CdZnS2 (space group P3m1) was studied in DFT-PBEsol, where its shear modulus (Hill average) equals 23.35 GPa, its Young's modulus (Hill average) equals 62.81 GPa, its elastic constant C11 equals 95.70 GPa, its elastic constant C12 equals 51.79 GPa and its elastic constant C13 equals 47.00 GPa. Li8SiGeO8 (space group Amm2) was studied in DFT-r2SCAN, where its computed band gap equals 5.12 eV. Within DFT-PBEsol, ordered Cd0.5Zn0.5Te (space group P3m1) is found to have a volume of 31.0 Å³/atom. Within DFT-PBE, Y3FeB7 (space group Cmcm) is found to have a net moment of 0.00 μB/atom. LaTaO4 (space group Pmn21) (same cell size and shape as LuTaO4) was studied in PBE0@PBE, where its computed smallest direct gap equals 6.739 eV. CaFe2PAs (space group I4mm) was studied in PW91, where its density of states within about 0.2 eV of the Fermi level equals 0.448 states/eV per atom. CdO (space group Fm-3m) was studied in DFT-PBEsol, where its longitudinal speed of sound in a polycrystal equals 5.066 km/s, its transverse speed of sound in a polycrystal equals 2.426 km/s and its elastic Debye temperature equals 345.4 K. Measurements on it find a Debye temperature of 450 K. ordered Ta0.25Nb0.75C (space group Cmmm) (same cell size and shape as TaNb3N4) was studied in RPBE, where its computed band gap equals 0.00 eV. ordered Cd0.5Hg0.5O (space group P4/mmm) was studied in DFT-PBE, where its volume equals 14.5 Å³/atom. In the lab, Cd0.5Hg0.5O (C2/m) shows a volume of 15.04 Å³/atom (diffraction). Within DFT-PBEsol, FePtNi6 (space group P4/mmm) (shear strain of +3.38% between the [100] and [001] directions) is found to have a density of states within about 0.2 eV of the Fermi level of 1.226 states/eV per atom, a spin polarisation near the Fermi level of -61.65 %, a largest spin moment on one atom of 2.794 μB, an energy relative to the unstrained cell of 5.525 meV/atom and a shear stress of 4.733 GPa. LaPd2Ga3 (space group P6/mmm) (+2.4% biaxial strain in the (10-10) plane, other dimensions held) was studied in LAK, where its density of states within about 0.2 eV of the Fermi level equals 0.385 states/eV per atom. Within optB86b-vdW, GeSi5C6 (space group P3m1) (same cell size and shape as SnSi5C6) is found to have a hole mass (harmonic mean over directions) of 0.587 m_e. Within PET-OMat-S (machine-learned potential), cuprite Cu2O (+3% uniaxial strain parallel to [111]) is found to have a lowest optical phonon at the zone centre (negative if imaginary) of 65.34 cm⁻¹. CsTiTeSe (space group Pmm2) was studied in DFT-r2SCAN (remark: doubtful: it includes the strain energy of another functional's geometry), where its energy of formation equals -0.98 eV/atom. Within rev-vdW-DF2, a sheet of GeSb2S4 (remark: doubtful: the gap is so narrow that the bands may be crossed or inverted) is found to have a computed band gap of 0.09 eV. Within DFT-PBEsol, B2 MgLu (space group Pm-3m) is found to have a density of 6.644 g/cm³, a mean distance to the nearest neighbour of 3.186 Å, a lattice constant a of 3.679 Å and a mean distance from the Lu site to its 8 nearest neighbours of 3.186 Å. Experiment gives it a = 3.7 Å (CsCl type). Within DFT-r2SCAN, Zn2GaIn3O8 (space group R-3m) (biaxial ε∥ = -2.4%, (0001) plane) is found to have an energy relative to the unstrained cell of 13.91 meV/atom and a mean in-plane stress, positive in tension of -7.689 GPa. Within DFT-PBEsol, ordered Zr0.8Ti0.2O2 (space group R-3m) is found to have a lattice constant a of 3.558 Å, a lattice constant c of 43.02 Å, a density of 6.048 g/cm³ and a mean distance to the nearest neighbour of 2.137 Å. Within DFT-PBEsol, CrTiHfN3 (space group P3m1) (biaxial ε∥ = +2%, (0001) plane) is found to have a net moment of 0.29 μB/atom. Within DFT-r2SCAN, RuCuAl4 (space group Cmmm) (-1.5% biaxial strain parallel to (100), zero out-of-plane strain) is found to have a mean distance to the nearest neighbour of 2.559 Å, a shortest distance from Al to its first shell of neighbours of 2.548 Å and a longest distance from Al to its first shell of neighbours of 3.112 Å. β-AgBiSe2 was studied in PET-OMat-S (machine-learned potential), where its energy relative to the P4/mmm structure equals -94.78 meV/atom. Within DFT-PBE, Mg4TiN4 (space group P-43m) is found to have a hole mass (harmonic mean over directions) of 1.167 m_e. RuNiSi4 (space group R-3m) (same cell size and shape as RuIrSi4) was studied in DFT-PBEsol, where its density of states within about 0.2 eV of the Fermi level equals 0.452 states/eV per atom. anatase HfO2 (space group I41/amd) was studied in DFT (LDA) (remark: doubtful: it includes the strain energy of another functional's geometry), where its energy relative to the fluorite structure equals 16.02 meV/atom.